| Compound | Space group | measured | Functional | Remark | Bulk-to-shear modulus ratio | Longitudinal sound velocity [km s⁻¹] | Speed of sound (transverse waves) [km s⁻¹] | Average elastic wave velocity vm [km s⁻¹] | TD [K] | Minimal lattice thermal conductivity (k_min) [W/m·K] |
|---|---|---|---|---|---|---|---|---|---|---|
| Zn4Mg2Ba3 | C2/m | - | r2SCAN | metallic, and in good metals electrons carry most of the heat | 2.55 | 3.04 | 1.54 | 1.73 | 164 | 0.35 |
| Cr5Sr9O18 | Cmc21 | - | r²SCAN+U | - | 1.70 | 6.43 | 3.69 | 4.10 | 510 | 1.3 |
| AgSrAs | P63/mmc | Debye temperature = 220 K (single crystal, calorimetric, low-temperature Cp/T fit with T^3 and T^5 terms) | r2SCAN | - | 1.58 | 4.12 | 2.41 | 2.68 | 273 | 0.58 |
| FeK2C4O4 | Fddd | - | r2SCAN | - | 2.97 | 3.88 | 1.87 | 2.10 | 245 | 0.65 |
| monoclinic Nb2Ca2O7 | - | - | r2SCAN | - | 1.83 | 6.92 | 3.89 | 4.33 | 552 | 1.5 |
| BaAg2ZrF8 | P2/m | - | r2SCAN | - | 2.96 | 3.41 | 1.65 | 1.85 | 218 | 0.58 |
| MoTiAs2 | Pmc21 | - | r2SCAN | metallic, and in good metals electrons carry most of the heat | 1.66 | 5.95 | 3.43 | 3.81 | 444 | 1.1 |
| Ba2SiSe5 | Cm | - | r²SCAN+rVV10 | - | 2.95 | 3.13 | 1.51 | 1.70 | 162 | 0.35 |
| wülfingite (ZnO2H2) | - | - | r2SCAN | - | 2.67 | 4.65 | 2.33 | 2.61 | 355 | 1.1 |
| IrCeGe3 | I4mm | - | r2SCAN | metallic, and in good metals electrons carry most of the heat | 2.14 | 4.40 | 2.36 | 2.64 | 291 | 0.70 |
| Al3RhNi2Hf3 | P-62m | - | r2SCAN | metallic, and in good metals electrons carry most of the heat | 2.51 | 5.04 | 2.57 | 2.88 | 340 | 0.89 |
| Co3Hf2Sc | P4/mmm | - | r2SCAN | metallic, and in good metals electrons carry most of the heat | 1.68 | 4.91 | 2.83 | 3.14 | 373 | 0.93 |